DFT results

compound	symmetry	theory	calculated bandgap [eV]	experimental value
lead bismuth oxyiodide	P4/nmm	hybrid DFT (HSE06)	0.5	PbBiO2I (alloy, I4/mmm): band gap = 2.34 eV (optical absorption)
RbI2Br	Pnma	r2SCAN+rVV10	2.1	-